Calculated properties

compound & symmetry & case & theory & remark & result & lab value \\
\hline
HfSiO4 & No. 14 & - & MACE-MPA-0 (machine-learned potential) & - & E_f -3.13 eV atom⁻¹ & HfSiO4 (I41/amd): formation enthalpy -2050 kJ/mol (powder, 298 K, drop solution calorimetry) \\
SnSiO4 & C2221 & neutral Si vacancy, 24-atom cell & DFT-r2SCAN & - & theoretical maximum gap around the Fermi energy 1.605 eV; theoretical HOMO-LUMO gap 1.605 eV & - \\
NaYBi (100) surface & No. 139 & thickness t = 6.7 Å & DFT-PBE & - & density of states within about 0.2 eV of the Fermi energy 0.772 states/eV per atom & - \\
TaWO4 (010) surface & No. 65 & thickness t = 10.6 Å & DFT-PBE & - & mean nearest-neighbour (NN) spacing 1.985 Å; slab thickness d between the centres of the outermost atoms 10.05 Å; min. internuclear distance 1.887 Å & - \\
BaSeS & Cc & (010) surface, 7.2 Å film & PET-OMat-S (machine-learned potential) & - & γ_surf 0.51 J/m^2 & - \\
InGaN2 & P3m1 & - & DFT-PBEsol & - & unit-cell parameter a 3.354 Å; unit cell dimension c 5.499 Å; ρ_calc 6.590 g cm⁻³; mean nearest-neighbour (NN) spacing 1.993 Å; average distance between Ga and its 4 nearest neighbours 1.998 Å & - \\
Re3Ni & - & (0001) film, about 9 Å thick & revPBE & - & work function Φ 5.19 eV & - \\
SnGeSeTe & No. 6 & 2D sheet, 1 layer thick & rev-vdW-DF2 & doubtful & cleavage energy 0.52 J/m^2 & - \\